- RhPt2Cu in Pmmm: DFT-HSE06 (remark: without LO-TO splitting) highest phonon wavenumber at q = 0 (without LO–TO splitting) 217 cm⁻¹
- RbKNaP in P63mc: DFT-r2SCAN (remark: without LO-TO splitting) highest phonon wavenumber at q = 0 (without LO–TO splitting) 184 cm⁻¹
- CuInSe2 in P-4m2, +3% biaxial strain in the (001) plane: DFT-PBEsol (remark: without LO-TO splitting) highest phonon wavenumber at q = 0 (without LO–TO splitting) 194 cm⁻¹; vs lab value: unstrained CuInSe2 (I-42d): highest zone-centre phonon = 212 cm⁻¹ (unpolarised far-infrared reflectivity)
- Ca2P2O7 in C2/m: r2SCAN+D3(BJ) (remark: without LO-TO splitting) highest phonon wavenumber at q = 0 (without LO–TO splitting) 1115 cm⁻¹
- KAuS2 in P4/mbm: DFT-r2SCAN (remark: without LO-TO splitting) highest phonon wavenumber at q = 0 (without LO–TO splitting) 331 cm⁻¹
- Ag2Cu2TiTe4 in I-42m, -0.75% biaxial strain in the (001) plane: DFT-PBEsol (remark: without LO-TO splitting) highest phonon wavenumber at q = 0 (without LO–TO splitting) 275 cm⁻¹
- K2CaPbO4 in P2/m: DFT-r2SCAN (remark: without LO-TO splitting) highest phonon wavenumber at q = 0 (without LO–TO splitting) 469 cm⁻¹
- SrLa2HfO6 in R3: DFT-PBEsol (remark: without LO-TO splitting) highest phonon wavenumber at q = 0 (without LO–TO splitting) 626 cm⁻¹
- ordered Cs0.25Rb0.25K0.5CdAs in C2/m, +2.4% uniaxial strain along [001]: BEEF-vdW (remark: without LO-TO splitting) highest phonon wavenumber at q = 0 (without LO–TO splitting) 173 cm⁻¹
- Mg3ZnSe2Te2 in R3m: DFT-PBEsol (remark: without LO-TO splitting) highest phonon wavenumber at q = 0 (without LO–TO splitting) 313 cm⁻¹
- ordered In0.25Al0.75As0.5Sb0.5 in R3m, on the lattice of InAl3P2Sb2: DFT-r2SCAN (remark: without LO-TO splitting) highest phonon wavenumber at q = 0 (without LO–TO splitting) 383 cm⁻¹
- KAgZn3O4 in Cm, +0.8% biaxial strain in the (010) plane: DFT-PBEsol (remark: without LO-TO splitting) highest phonon wavenumber at q = 0 (without LO–TO splitting) 571 cm⁻¹
- chalcopyrite CuAlSe2, +0.75% uniaxial strain along [110]: LC-ωPBE (remark: without LO-TO splitting) highest phonon wavenumber at q = 0 (without LO–TO splitting) 391 cm⁻¹
- CsCl-type RhIn, -3% biaxial strain in the (001) plane, other dimensions held: SevenNet-0 (machine-learned potential) (remark: without LO-TO splitting) highest phonon wavenumber at q = 0 (without LO–TO splitting) 182 cm⁻¹
- GaB2P3 in P3m1: DFT-PBEsol (remark: without LO-TO splitting) highest phonon wavenumber at q = 0 (without LO–TO splitting) 751 cm⁻¹
- Cd4Bi in P-3m1, on the lattice of In4Bi: DFT-r2SCAN (remark: without LO-TO splitting) highest phonon wavenumber at q = 0 (without LO–TO splitting) 98 cm⁻¹